DFT-PBEsol gives tetragonal MgCd$_2$HgTe$_4$ (P$\bar{4}$2m) (at 2 GPa) (remark: without LO-TO splitting) a top optical phonon of 266 cm-1.
DFT (r2SCAN) predicts that Rb2TeCl2Br4 (I4/m) (remark: without LO-TO splitting) has a top optical phonon of 260 cm-1.
BLYP predicts that tetragonal MgHgTe$_2$ (P$\bar{4}$m2) ((001) plane strained biaxially by +1%) (remark: without LO-TO splitting) has a top optical phonon of 237 cm-1.
DFT-PBEsol predicts that rhombohedral NaYIn$_2$Cl$_6$ (R3) (in the NaScIn$_2$Cl$_6$ lattice) (remark: without LO-TO splitting) has a top optical phonon of 289 cm-1.
PET-OMAD-S+D3(BJ) (machine-learned potential) predicts that orthorhombic CS$_2$ (Cmce) (at 3 GPa) (remark: doubtful: it relaxed to a cell whose proportions differ from the given one's by over 8%; without LO-TO splitting) has a top optical phonon of 1554 cm-1. Measurements on CS2 (Cmce) at ambient pressure find a highest zone-centre phonon of 1530 cm⁻¹ (ATR infrared).
hybrid DFT (HSE06) predicts that cubic PbS$_2$ (Fd$\bar{3}$m) (in the SnS$_2$ lattice) (remark: without LO-TO splitting) has a top optical phonon of 305 cm-1.
vdW-DF-cx gives tetragonal AcAgOS (P4/nmm) (remark: without LO-TO splitting) a top optical phonon of 442 cm-1.
DFT-PBEsol predicts that NbPt (Amm2) (+1% uniaxial strain along [001]) (remark: without LO-TO splitting) has a top optical phonon of 219 cm-1.
r2SCAN+D3(BJ)-ATM predicts that tetragonal FrRb$_2$TaO$_4$ (I$\bar{4}$2m) (+2% (001) biaxial strain, out-of-plane dimension fixed) (remark: without LO-TO splitting) has a top optical phonon of 825 cm-1.
PET-MAD-S 1.6 (machine-learned potential) predicts that tetragonal NbAs (P4/nmm) (in the HfAs lattice) (remark: without LO-TO splitting) has a top optical phonon of 230 cm-1. When unstrained NbAs (body-centred tetragonal, non-centrosymmetric (C4v), I41md) is measured, the highest zone-centre phonon is 275 cm⁻¹ (single crystal, 300 K, Raman spectroscopy).
DFT (r2SCAN) gives tetragonal Cs$_2$PbCl$_2$At$_2$ (I4/mmm) (at 1.5 GPa) (remark: without LO-TO splitting) a top optical phonon of 157 cm-1.
PET-MAD-S 1.6 (machine-learned potential) gives tetragonal Fr$_4$Na$_4$Te$_3$Se (I4mm) (uniaxial strain ε = +1% along [110]) (remark: without LO-TO splitting) a top optical phonon of 184 cm-1.